Computed values

Task: estimate the PBE result for a (110) film of TiN (about 8 Å thick, with Zr for the outermost Ti).
Answer: calculated band gap 0.0 eV

Task: estimate the HSE06@PBE result for ordered Cd0.75Zn0.25Se in No. 8.
Answer: calculated band gap 1.6 eV

Task: estimate the LDA result for a (0001)-oriented surface of A-type O3Sc2 (16.6 Å slab).
Answer: calculated band gap 3.6 eV
In experiments on bulk O3Sc2 (Ia-3), the band gap is 5.7 eV.

Task: estimate the PBEsol result for a (110)-oriented surface of ordered Hf0.5Zr0.5O2 in No. 88 (7.1 Å slab).
Answer: calculated band gap 3.6 eV

Task: estimate the GFN1-xTB (tight binding) result for C2Ge2Si7Sn in No. 8.
Answer: calculated band gap 0.0 eV

Q: What does HSE06@PBE give for Al2InSb3 in No. 44?
A: The calculated band gap is 1.4 eV.

Q: What does PBE give for CoFe2O4 in No. 227?
A: The calculated band gap is 0.0 eV.

Task: estimate the PBEsol result for a (001)-oriented surface of Ni2Ta in No. 139 (11.7 Å slab).
Answer: calculated band gap 0.0 eV

Task: estimate the LDA result for NbS2ScSe2 in No. 12.
Answer: calculated band gap 0.0 eV

Task: estimate the r2SCAN+D3(BJ) result for ordered Sn0.5Ge0.5S2 in No. 10.
Answer: calculated band gap 1.1 eV

Q: What does r2SCAN+SOC give for a (010)-oriented surface of HfN3TiZr in No. 44 (8.9 Å slab)?
A: The calculated band gap is 0.0 eV.

Q: What does RPBE give for a (110)-oriented surface of zircon-type O4PSc in No. 141 (9.3 Å slab)?
A: The calculated band gap is 4.2 eV.
Experimentally, bulk O4PSc (I41/amd) has an optical gap of 7.5 eV (powder, exciton peak in VUV luminescence excitation spectrum).

Q: What does HSE06@PBE give for a (0001)-oriented surface of O3Y2 in No. 167 (5.1 Å slab)?
A: The calculated band gap is 3.5 eV.
Measurements on bulk O3Y2 (Ia-3) find a band gap of 5.5 eV.

Q: What does LAK give for Cd2MgTe3 in No. 8?
A: The calculated band gap is 1.9 eV.

Task: estimate the r2SCAN result for a free-standing 2D crystal of InSe in No. 160 (2 layers thick).
Answer: calculated band gap 1.5 eV
Measurements on InSe (R3m) find a band gap of 1.55 eV (nanostructure, 4 layers, 300 K, Photoluminescence).

Task: estimate the HSE06@PBE result for BeS2TeZn2 in No. 44.
Answer: calculated band gap 2.2 eV